First-principles data

HSE06 hybrid DFT gives LiYO2 (space group P4/nmm) a volume of 12.3 Å³/atom. As measured, LiYO2 (P21/c) has a volume of 12.87 Å³/atom (diffraction). DD-r2SCANH gives Sr3ZnO4 (space group Amm2) (on the lattice of Ba3ZnO4) an onset of strong absorption (10 per μm) of 4.788 eV, a reflectance at 589 nm of 7.168 %, a refractive index at 589 nm of 1.731, an extinction coefficient at 589 nm of 0.000, a refractive index at 193 nm of 1.892 and an extinction coefficient at 193 nm of 0.282. GGA-PBEsol predicts that stibivanite (Sb2VO5) (space group C2/c) (spin polarization neglected) has an energy relative to the ferromagnetic start of 127.4 meV per V atom. PET-MAD-S 1.6 (machine-learned potential) predicts that tetragonal magnesium lithium tin selenide (MgLi2SnSe4) (space group I-4) has a shear modulus (Hill average) of 14.87 GPa, a Young's modulus (Hill average) of 38.68 GPa, an elastic constant C11 of 43.27 GPa, an elastic constant C12 of 23.91 GPa, an elastic constant C13 of 27.97 GPa and an elastic constant C33 of 45.88 GPa. GGA-PBEsol predicts that tetragonal In3PAs2 (space group I-4m2) has a shear modulus (Hill average) of 27.92 GPa, a Young's modulus (Hill average) of 72.34 GPa, an elastic constant C11 of 102.3 GPa, an elastic constant C12 of 28.11 GPa, an elastic constant C13 of 46.70 GPa and an elastic constant C33 of 82.66 GPa. GGA-PBEsol gives hexagonal intermetallic TiZnIn (space group P63/mmc) a volume of 17.1 Å³/atom. r2SCAN meta-GGA predicts that isoferroplatinum (FePt3) (+1.6% [111] uniaxial strain, lateral dimensions fixed) (remark: not the ground state) has a calculated band gap of 0.00 eV. r2SCAN meta-GGA predicts that tetragonal KRbNaHoF6 (space group P42/mmc) has a largest spin moment on one atom of 3.885 μB. SCAN0 predicts that monoclinic magnesium tin iodide (MgSn2I6) (space group C2/m) has a calculated band gap of 3.50 eV. GGA-PBEsol gives tetragonal intermetallic TiAu4 (space group I4/m) (ε_[100] = +0.5%, uniaxial) a volume of 16.5 Å³/atom. SCAN gives Nb6GaSn (space group Pm-3) (on the lattice of Nb6GaGe) a density of states within about 0.2 eV of the Fermi level of 1.397 states/eV per atom. r2SCAN meta-GGA predicts that monoclinic TiSi3O8 (space group P2/m) ((001) plane strained biaxially by +1%) has a volume of 8.5 Å³/atom. GGA-PBEsol gives orthorhombic hafnium titanium vanadium germanide (HfTiV2Ge2) (space group Cmmm) a volume of 15.4 Å³/atom. HSE06 hybrid DFT gives monoclinic NbWGe2Si2 (space group C2/m) (2.5 GPa) a calculated band gap of 0.00 eV. DFT-LDA predicts that hexagonal intermetallic Zr6RuIn2 (space group P-62m) has a formation energy of -0.34 eV/atom. SevenNet-l3i5 (machine-learned potential) predicts that TaMoMn (space group Imma) has a lowest optical phonon at the zone centre (negative if imaginary) of 83.67 cm⁻¹.